Computed values

When KBrF2 (P63/mmc) is calculated with DFT-r2SCAN, the D_calc is 2.731 g/cc, the mean distance to the closest neighbouring atom is 2.155 Å, the lattice parameter along the a axis is 4.321 Å, the unit cell dimension c is 11.81 Å and the K-site bond length averaged over the 6 nearest neighbours is 2.677 Å. When MoHfP (P-62m) is calculated with DFT-r2SCAN, the D_calc is 10.83 g/cc, the mean distance to the closest neighbouring atom is 2.568 Å, the lattice parameter along the a axis is 6.902 Å, the unit cell dimension c is 3.405 Å and the Mo-site bond length averaged over the 12 nearest neighbours is 2.825 Å. We ran DFT-r2SCAN on Sn5SiC2 (R3m) and found that its D_calc is 5.889 g/cc, its mean distance to the closest neighbouring atom is 2.344 Å, its lattice parameter along the a axis is 3.584 Å, its unit cell dimension c is 49.11 Å and its Sn-site bond distance averaged over the first neighbor shell is 2.596 Å. We ran DFT-r2SCAN on AlZnNb4N2 (P-6m2) and found that its D_calc is 7.301 g/cc, its mean distance to the closest neighbouring atom is 2.347 Å, its lattice parameter along the a axis is 3.007 Å, its unit cell dimension c is 14.29 Å and its Nb-site bond length averaged over the 3 nearest neighbours is 2.184 Å. When RbC2O2 (C2/m) is calculated with DFT-PBEsol, the D_calc is 2.822 g/cc, the mean distance to the closest neighbouring atom is 1.573 Å, the lattice parameter along the a axis is 11.06 Å, the cell parameter along the b axis is 6.875 Å, the unit cell dimension c is 4.382 Å and the lattice angle β of the conventional cell is 90.77 degrees. When it is measured, a = 10.791, b = 6.849, c = 4.452 Å (295 K, X-ray powder diffraction, on the paper's own axes). When HgSrKP (F-43m) is calculated with DFT-r2SCAN, the D_calc is 5.234 g/cc, the mean distance to the closest neighbouring atom is 3.330 Å, the lattice parameter along the a axis is 7.690 Å and the P-site bond length averaged over the 8 nearest neighbours is 3.330 Å. When Ni4LaSr (F-43m) is calculated with DFT-r2SCAN, the D_calc is 7.815 g/cc, the mean distance to the closest neighbouring atom is 2.733 Å, the lattice parameter along the a axis is 7.319 Å and the Sr-site bond length averaged over the 16 nearest neighbours is 3.068 Å. When Zn2MgS3 (R3m) is calculated with DFT-PBEsol, the D_calc is 3.435 g/cc, the mean distance to the closest neighbouring atom is 2.337 Å, the lattice parameter along the a axis is 3.845 Å, the unit cell dimension c is 28.46 Å and the Mg-site bond length averaged over the 4 nearest neighbours is 2.408 Å. We ran DFT-r2SCAN on PtCu2Ag (I-4m2) and found that its D_calc is 12.79 g/cc, its mean distance to the closest neighbouring atom is 2.673 Å, its lattice parameter along the a axis is 3.780 Å, its unit cell dimension c is 7.814 Å and its Pt-site bond length averaged over the 12 nearest neighbours is 2.703 Å. When CuMoVTa (F-43m) is calculated with DFT-r2SCAN, the D_calc is 10.90 g/cc, the mean distance to the closest neighbouring atom is 2.685 Å, the lattice parameter along the a axis is 6.201 Å and the Cu-site bond length averaged over the 8 nearest neighbours is 2.685 Å. When CsKH2S2 (Pm) is calculated with DFT-r2SCAN, the D_calc is 2.377 g/cc, the mean distance to the closest neighbouring atom is 1.920 Å, the K–neighbour distance averaged over the 3 closest atoms is 3.096 Å and the Cs–neighbour distance averaged over the 3 closest atoms is 3.060 Å. When Ag2Au2Mg4SrBa (Amm2) is calculated with DFT-r2SCAN, the D_calc is 6.176 g/cc, the mean distance to the closest neighbouring atom is 2.922 Å, the lattice parameter along the a axis is 6.292 Å, the cell parameter along the b axis is 6.339 Å, the unit cell dimension c is 12.56 Å and the Ba–neighbour distance averaged over the 16 closest atoms is 3.665 Å.